{"formula": "hcp Sc", "sg": "P63/mmc", "case": "(10-10) surface, 8.6 Å film", "xc": "r2SCAN+rVV10", "electron work function [eV]": 3.67, "expt.": "Sc (P63/mmc): work function = 3.5 eV"}
{"formula": "Zr2GeSiO8", "sg": "I-4, no. 82", "case": "V_{O}^0 center (next to 1 Si), 24-atom supercell", "xc": "SCAN", "computed largest eigenvalue gap in the neighborhood of the Fermi level [eV]": 2.284, "computed energy separation between the highest filled and lowest empty states [eV]": 2.284}
{"formula": "(11-20) WC-type niobium nitride surface", "sg": "P-6m2, no. 187", "case": "d_slab = 5.9 Å", "xc": "DFT (PBEsol)", "average nearest-neighbor distance ⟨dNN⟩ [Å]": 2.102, "slab thickness between the outermost nuclei [Å]": 4.199, "closest atom–atom distance [Å]": 2.042}
{"formula": "(100) In2GaN3 surface", "sg": "Cmc21, no. 36", "case": "d_slab = 10.4 Å", "xc": "PBE0@PBE", "computed Eg (direct) [eV]": 1.927}
{"formula": "HfGeSn2O8", "sg": "Immm, no. 71", "xc": "DFT (PBE)", "directionally averaged hole effective mass (harmonic mean) [mₑ]": 1.662, "Hill-averaged shear modulus GH [GPa]": 90.68, "VRH-averaged elastic modulus E [GPa]": 233.5, "maximum zone-centre vibrational frequency of the computational cell [cm⁻¹]": 777.2, "formation energy referenced to the Cmmm phases of HfSnO4 and GeSnO4 [meV/atom]": 25.52, "VRH Poisson's ratio": 0.287}
{"formula": "(110) PbGe surface", "sg": "F-43m, no. 216", "case": "d_slab = 11.4 Å", "xc": "DFT-LDA", "electron work function [eV]": 4.43}
{"formula": "LiFe6Ge4", "sg": "R-3m", "case": "(10-11) surface, 8.4 Å film", "xc": "DFT (PBEsol)", "remark": "not the ground state", "magnetic moment per atom [μB per atom]": 0.86}
{"formula": "Mg2TiSnO6", "sg": "R3, no. 146", "case": "V_{Sn}^0 center, 40-atom supercell", "xc": "DFT-LDA", "remark": "doubtful", "net magnetic moment of the simulation cell (spin only) [μ_B]": 4, "highest spin moment of any atom [μ_B]": 0.689}
{"formula": "Zn4ZrP2As2", "sg": "P4/mmm", "case": "Ge substituting for As (8-fold site), 12.5% Ge", "xc": "DFT (PBE)", "density of states within about 0.4 eV of the Fermi energy [states/eV per atom]": 0.190}
{"formula": "(110) TiRuAgAl surface", "sg": "F-43m, no. 216", "case": "d_slab = 8.9 Å", "xc": "PET-OMAD-S (machine-learned potential)", "E_surf [J/m2]": 1.62}
{"formula": "zinc-blende GaP", "sg": "F-43m", "case": "(110) surface, 5.8 Å film", "xc": "WC", "remark": "doubtful: it includes the strain energy of another functional's geometry", "E_surf [J/m2]": 0.96, "expt.": "surface energy = 0.94 J/m² ((110) face, fracture energy, fracture experiments)"}
{"formula": "anhydrite (CaSO4)", "sg": "Cmcm", "case": "neutral S vacancy, 36-atom cell, from the pure elements", "xc": "DFT-LDA", "remark": "doubtful: it includes the strain energy of another functional's geometry", "E_form [eV]": 13.76}